ScSb3Se4Te2, sheet
functional: LAK
remark: doubtful
E_vac − E_CBM: 4.6 eV

B1 cadmium(II) sulfide, +1.2% (111) biaxial strain
functional: SCAN+rVV10
mean atomic volume: 20 Å^3/atom
measured: unstrained CdS (F-43m): volume = 24.81 Å³/atom (diffraction)

CuAs2O6 (P-1), uniaxially strained by -0.8% along [010]
functional: HSE06+D3
longest Cu bond length in the first coordination shell: 1.998 Å
strain averaged over the two transverse directions: 0.243 %

LaZrC2 (R-3m), fixed LaZrN2 cell
functional: r²SCAN
mean nearest-neighbour distance: 2.381 Å
mean C-site bond distance (CN = 3): 2.307 Å

Np2Te5 (P42/nmc)
functional: rVV10
remark: doubtful: the k-mesh, or the interpolation on it, may be too coarse
maximum atom-resolved spin moment: 3.412 μB

ordered inverse spinel dizinc titanate, -0.75% (001) biaxial strain
functional: rigid-ion Morse (force field)
mean atomic volume: 11 Å^3/atom
measured: unstrained Zn2TiO4 (P4322): volume = 10.81 Å³/atom (diffraction)

KAu2P (I-42d), -0.75% (001) biaxial strain
functional: TPSS
electron effective mass: 0.13 mₑ

Ru2CuAl4 (R-3m)
functional: SevenNet-0 (machine-learned potential)
incompressibility: 152 GPa

LiPt2 (Fd-3m)
functional: OFR2
theoretical band gap: 0.0 eV

K2Cu (P6/mmm)
functional: LDA
near-Fermi-level density of states (DOS, window half-width ≈ 0.2 eV): 0.391 states/eV per atom
mean magnitude of the group velocity on the Fermi surface: 6.541 10⁵ m/s
elastic stiffness constant C11: 14.21 GPa
elastic stiffness constant C12: 19.48 GPa
elastic stiffness constant C13: 2.35 GPa
elastic stiffness constant C33: 25.22 GPa

pyrochlore lead pyrotantalate (Fd-3m)
functional: PBEsol
mean atomic volume: 14 Å^3/atom

HfTiAsB (P63mc), fixed HfTiAsP cell
functional: PET-MAD-S 1.6 (machine-learned potential)
elastic stiffness constant C44: 93.40 GPa
Poisson's ratio (Hill): 0.177
polycrystalline longitudinal elastic wave velocity vl: 5.097 km s⁻¹
polycrystalline shear wave velocity: 3.191 km s⁻¹
Debye temperature ΘD from the average sound velocity: 403.4 K